{"formula": "tantalum niobium nitride (TaNbN)", "sg": "P4/nmm", "xc": "r2SCAN", "formation energy [eV per atom]": -0.82}
{"formula": "hcp elemental cadmium", "sg": "P63/mmc", "case": "+4.5% shear, axes [0001] and [11-20]", "xc": "PBEsol+SOC", "density of states within about 0.2 eV of the Fermi level [states/eV per atom]": 0.241, "mean Fermi velocity [10⁵ m/s]": 12.82}
{"formula": "gallium aluminum nitride (Ga2AlN3)", "sg": "Imm2", "xc": "RPBE+D3", "electron effective mass [electron masses]": 0.22}
{"formula": "vanadium niobium carbide (VNbC2)", "sg": "P-6m2", "xc": "AM05", "density of states within about 0.2 eV of the Fermi level [states/eV per atom]": 0.574, "mean Fermi velocity [10⁵ m/s]": 4.497}
{"formula": "TiSi2C3", "sg": "I-4m2", "xc": "PET-OMAD-S (machine-learned potential)", "volume [Å³ per atom]": 11.2}
{"formula": "Ti-Ta-Ru-Al compound TiTaRuAl", "sg": "P4mm", "xc": "PET-MAD-S 1.6 (machine-learned potential)", "formation energy [eV per atom]": -0.37}
{"formula": "lanthanum scandium nitride (La3ScN)", "sg": "Pm-3m", "xc": "MACE-MPA-0 (machine-learned potential)", "longitudinal speed of sound in a polycrystal [km/s]": 3.946, "transverse speed of sound in a polycrystal [km/s]": 2.287, "elastic Debye temperature [K]": 250.2}
{"formula": "WC-type zirconium monosulfide", "sg": "P-6m2", "xc": "PBEsol", "density of states within about 0.2 eV of the Fermi level [states/eV per atom]": 0.123, "shear modulus (Hill average) [GPa]": 94.62, "Young's modulus (Hill average) [GPa]": 235.6, "elastic constant C11 [GPa]": 230.1, "elastic constant C12 [GPa]": 97.95, "elastic constant C13 [GPa]": 110.6}
{"formula": "strontium zinc antimonide (SrZn2Sb2)", "sg": "P-3m1", "case": "(0001) plane strained biaxially by +4.5%", "xc": "r2SCAN", "remark": "doubtful", "density of states within about 0.2 eV of the Fermi level [states/eV per atom]": 0.051}
{"formula": "In2AlN2Sb", "sg": "I-4m2", "xc": "revTPSS", "density of states within about 0.2 eV of the Fermi level [states/eV per atom]": 0.310}
{"formula": "strontium magnesium oxide (SrMg3O4)", "sg": "Pm-3m", "xc": "PBEsol", "volume [Å³ per atom]": 11.9}
{"formula": "B2 MgY", "sg": "Pm-3m", "case": "under uniaxial strain of +2.4% in the [110] direction, other dimensions fixed", "xc": "MEAM (force field)", "remark": "without LO-TO splitting", "highest zone-center phonon [cm⁻¹]": 160}
{"formula": "palladium gold tin antimonide (PdAuSnSb)", "sg": "P3m1", "xc": "PET-MAD-S 1.6 (machine-learned potential)", "volume [Å³ per atom]": 21.9}
{"formula": "magnesium carbodiimide", "sg": "R-3m", "xc": "LDA", "remark": "without LO-TO splitting", "highest zone-center phonon [cm⁻¹]": 2184}
{"formula": "rhombohedral barium metatitanate", "case": "(0001) plane strained biaxially by +0.5%", "xc": "PBEsol", "remark": "without LO-TO splitting", "highest zone-center phonon [cm⁻¹]": 517, "observed": "unstrained BaTiO3 (R3m): highest zone-centre phonon = 522 cm⁻¹ (single crystal, Raman scattering)"}
{"formula": "KO3Br", "sg": "R3m", "case": "(0001) plane strained biaxially by +3.6%", "xc": "PET-OMat-S (machine-learned potential)", "remark": "doubtful: it relaxed to a cell whose proportions differ from the given one's by over 8%", "energy relative to the unstrained cell [meV/atom]": 5.285, "mean in-plane stress, positive in tension [GPa]": 1.166}